DFT results

[r²SCAN] CaKNb2O6 (space group Cmmm, orthorhombic), +3% shear strain between [010] and [001]: mean distance to the nearest neighbour = 2.128 Å, shortest distance from Ca to its first shell of neighbours = 2.603 Å, longest distance from Ca to its first shell of neighbours = 3.004 Å
[r²SCAN] BaO6PbSn2 (space group Amm2, orthorhombic), -0.5% biaxial strain in the (001) plane: mean electron effective mass = 0.27 m_e
[r2SCAN+rVV10] PoBiBr (space group P3m1), +1% uniaxial strain along [11-20]: volume = 35.9 Å³/atom
[HSE] Br6CsOs (space group R-3m, rhombohedral), at 1 GPa: theoretical band gap = 1.08 eV
[HSE] AsSeSn (space group Pnna, orthorhombic): theoretical smallest direct gap = 2.053 eV
[PET-OMAD-S (machine-learned potential)] Al8Ir (space group I4/mmm, tetragonal), -2.25% biaxial strain in the (110) plane, other dimensions held: energy relative to the unstrained cell = 11.29 meV/atom, mean in-plane stress, positive in tension = -5.820 GPa
[r²SCAN] Y3CoZn2 (space group P4/mmm), at 1 GPa: theoretical band gap = 0.00 eV
[DFT-LDA] PdCu2Zn2 (space group R-3m): formation energy = -0.23 eV/atom
[mBEEF] GeLa2Pd4Sb3 (space group P-4m2, tetragonal) (remark: doubtful): density of states within about 0.2 eV of the Fermi level = 0.364 states/eV per atom
[SevenNet-0 (machine-learned potential)] Mg4RbSb3 (space group P4/mmm, tetragonal), +0.5% uniaxial strain along [001]: volume = 32.2 Å³/atom
[MS0] MgBeGe2P4 (space group I-4): theoretical band gap = 1.84 eV
[r²SCAN] Li2CdSi (space group F-43m): density = 4.027 g/cm³, mean distance to the nearest neighbour = 2.745 Å, lattice constant a = 6.338 Å, mean distance from the Cd site to its 8 nearest neighbours = 2.745 Å
[HSE06+D3(BJ)] AuO2P (space group Pm, monoclinic): theoretical smallest direct gap = 1.964 eV
[HSE] CdI6K2Sn (space group R3, rhombohedral): theoretical smallest direct gap = 2.356 eV, hole mass (harmonic mean over directions) = 0.725 m_e
[GGA-PBEsol] Ca2O3V (space group Immm, orthorhombic): volume = 11.9 Å³/atom
[PET-OMat-S (machine-learned potential)] AlB2-type vanadium diboride: elastic constant C44 = 210.9 GPa, Poisson's ratio (Hill average) = 0.170, longitudinal speed of sound in a polycrystal = 10.70 km/s, transverse speed of sound in a polycrystal = 6.748 km/s, elastic Debye temperature = 1112 K; vs measured: Debye temperature = 880 K
[rVV10] silicon monophosphide (SiP) (space group R3m, rhombohedral): elastic constant C33 = 36.50 GPa, elastic constant C44 = 10.71 GPa, Poisson's ratio (Hill average) = 0.223
[GGA-PBEsol] Ge3Hf4SiTi2 (space group Amm2, orthorhombic): density of states within about 0.2 eV of the Fermi level = 0.856 states/eV per atom
[r2SCANh] manganous sulfide (MnS) (space group P4_2/mnm, tetragonal): theoretical band gap = 3.02 eV
[DFT-LDA] Cd4SSeTe2 (space group Cm, monoclinic): theoretical band gap = 0.26 eV
[SevenNet-l3i5 (machine-learned potential)] Cd4CsO2Rb3Te4 (space group P1, triclinic): volume = 33.3 Å³/atom
[DFT-LDA] Rb2CaMgAs2 (space group P-4m2): mean electron effective mass = 0.15 m_e
[PET-OMat-S (machine-learned potential)] Fe6GePt (space group P4/mmm, tetragonal): shear modulus (Hill average) = 45.09 GPa, Young's modulus (Hill average) = 122.0 GPa, elastic constant C11 = 185.2 GPa, elastic constant C12 = 119.7 GPa, elastic constant C13 = 128.9 GPa, elastic constant C33 = 138.4 GPa
[r²SCAN] indium monoantimonide (InSb) (space group Cmcm, orthorhombic), at 2 GPa: theoretical band gap = 0.00 eV; vs measured: InSb (zinc blende, F-43m) at ambient pressure: band gap = 0.23 eV (literature experimental data extrapolated to 0 K)
[HSE] pyrochlore lanthanum stannate, +3% uniaxial strain along [110]: theoretical band gap = 4.26 eV; vs measured: unstrained La2Sn2O7 (cubic, Fd-3m): optical gap = 3.93 eV (hydrothermal powder, 13 nm crystallites, from absorption edge, UV-vis diffuse reflectance)
[optB86b-vdW] Rb2MgIBr3 (space group Immm): hole mass (harmonic mean over directions) = 1.083 m_e
[rev-vdW-DF2] Mo2Re2S7Te (space group Pm, monoclinic) (remark: doubtful: it includes the strain energy of another functional's geometry): formation energy = -0.63 eV/atom
[GGA-PBEsol] CoMo3Rh4 (space group Cmm2, orthorhombic): density of states within about 0.2 eV of the Fermi level = 1.097 states/eV per atom
[r²SCAN] Mo3NbTa2 (space group I4/mmm, tetragonal), I4/mmm order with 67% unlike pairs: volume = 16.7 Å³/atom
[r²SCAN] AlCsSe2 (space group C2/c, monoclinic), on the lattice of CsGaSe2: mean distance to the nearest neighbour = 2.751 Å, mean distance from the Al site to its 4 nearest neighbours = 2.401 Å
[HSE] AsKZn (space group P6_3/mmc, hexagonal): density = 3.695 g/cm³, mean distance to the nearest neighbour = 2.819 Å, lattice constant a = 4.239 Å, lattice constant c = 10.36 Å, mean distance from the K site to its 12 nearest neighbours = 3.563 Å; vs measured: a = 4.23, c = 10.234 Å (diffraction)
[PBEsol0] As7Ga4Sb3 (space group R3, rhombohedral) (remark: doubtful): theoretical smallest direct gap = 1.077 eV